r2SCAN+rVV10 predicts that SrCa₂SnS₄ (P2/m) has a V/N of 24.5 Å³ per atom. r2SCAN predicts that Y₃Cu₂Au (P4/mmm) has a V/N of 21.6 Å³ per atom. r2SCAN gives Na₃AlF₇ (P1̄) a V/N of 11.8 Å³ per atom. r2SCAN+rVV10 gives C₇H₁₃N₁₃O₅ (P1̄) a V/N of 9.3 Å³ per atom. r2SCAN+rVV10 predicts that Cs₂RbAs (P6₃/mmc) has a V/N of 44.8 Å³ per atom. r2SCAN+U gives SrCa₃Mn₄O₁₂ (Pm) a V/N of 10.5 Å³ per atom. r2SCAN gives W₃MoCr₄ (P4/mmm) a V/N of 13.6 Å³ per atom. r2SCAN predicts that Ti₆NiRh (I4/mmm) has a V/N of 15.5 Å³ per atom. r2SCAN predicts that Zr₃Ti₂Ge₃ (P6₃/mcm) has a V/N of 18.1 Å³ per atom. r2SCAN+rVV10 gives CsAcGeS₄ (P2₁/m) a V/N of 29.5 Å³ per atom. r2SCAN gives Mn₂TaGe (I4/mmm) a V/N of 15.0 Å³ per atom. r2SCAN gives Sr₂Zn₅Sn₃ (P4mm) a V/N of 23.2 Å³ per atom. r2SCAN predicts that ZrTi₂Pd₄As₄ (Pm) has a V/N of 17.2 Å³ per atom. r2SCAN gives Mn₃PdP₂ (Pmc2₁) a V/N of 14.2 Å³ per atom. In the lab, MoFe2B4 (Immm) shows a volume of 8.47 Å³/atom (diffraction). r2SCAN gives MoFe₂B₄ (Immm) a V/N of 8.4 Å³ per atom. r2SCAN+U gives LiMn₂(PO₄)₃ (P1̄) a V/N of 11.4 Å³ per atom.